Simulation summary

## BaGd$_2$O$_4$ (Cmcm, orthorhombic)
DFT (PBE) results
V/N: 17 Å³ per atom

## RbCeGa$_8$ (I4$_1$/amd, tetragonal)
r2SCAN meta-GGA results
V/N: 21 Å³ per atom

## Hf2S3 (C2/m)
r2SCAN meta-GGA results
V/N: 20 Å³ per atom

## ZrVP (Pnma, orthorhombic)
r2SCAN meta-GGA results
V/N: 15 Å³ per atom
observed: volume = 15.39 Å³/atom (diffraction)

## LaPaN2Te (I4mm)
DFT (PBE) results
V/N: 21 Å³ per atom

## KLiCdS$_2$ (R3m, rhombohedral)
r2SCAN+rVV10 results
V/N: 23 Å³ per atom

## Y2Mn2Co15 (R-3m)
r2SCAN meta-GGA results
V/N: 13 Å³ per atom

## fcc strontium, non-spin-polarized
HSE06 hybrid DFT results
V/N: 57 Å³ per atom
observed: Sr (Fm-3m): volume = 56.32 Å³/atom (diffraction)

## LaCd$_3$P$_3$ (P6$_3$/mmc, hexagonal)
r2SCAN meta-GGA results
V/N: 24 Å³ per atom

## CuMn$_2$O$_5$(OH) (Pmn2$_1$, orthorhombic)
r2SCAN meta-GGA results
V/N: 9 Å³ per atom

## CuVBr$_3$ (Cmcm, orthorhombic)
r2SCAN+U+rVV10 results
V/N: 26 Å³ per atom

## YNb2Si2 (P4/mbm)
r2SCAN meta-GGA results
V/N: 18 Å³ per atom

## K$_2$Fe$_3$O$_6$ (P$\bar{1}$, triclinic)
r2SCAN+U results
V/N: 13 Å³ per atom

## lead metasilicate (R3m, rhombohedral)
r2SCAN meta-GGA results
V/N: 18 Å³ per atom
observed: PbSiO3 (P2/c): volume = 14.93 Å³/atom (diffraction)

## NaOH (P213)
r2SCAN meta-GGA results
V/N: 10 Å³ per atom
observed: NaOH (P21/m): volume = 10.98 Å³/atom (diffraction)

## AuCrO$_2$ (R$\bar{3}$m, rhombohedral)
r2SCAN+U results
V/N: 12 Å³ per atom

## uranyl metaborate (C2/c, monoclinic)
r2SCAN+rVV10 results
V/N: 12 Å³ per atom
observed: volume = 12.85 Å³/atom (diffraction)

## V$_3$B$_2$ (P4/mbm, tetragonal)
r2SCAN meta-GGA results
V/N: 10 Å³ per atom
observed: volume = 10.02 Å³/atom (diffraction)

## EuBeSi (P6$_3$/mmc, hexagonal)
r2SCAN+rVV10 results
V/N: 19 Å³ per atom

## LiEuSb (P$\bar{6}$m2, hexagonal)
r2SCAN meta-GGA results
V/N: 27 Å³ per atom

## hexagonal GST-225 (P$\bar{3}$m1, trigonal)
r2SCAN+rVV10 results
V/N: 30 Å³ per atom

## Mn$_2$CuGa (F$\bar{4}$3m, cubic)
r2SCAN+rVV10 results
V/N: 13 Å³ per atom

## YAsSe (Pnma, orthorhombic)
r2SCAN meta-GGA results
V/N: 22 Å³ per atom

## CaBi$_3$O$_4$Br$_3$ (I4mm, tetragonal)
r2SCAN+rVV10 results
V/N: 20 Å³ per atom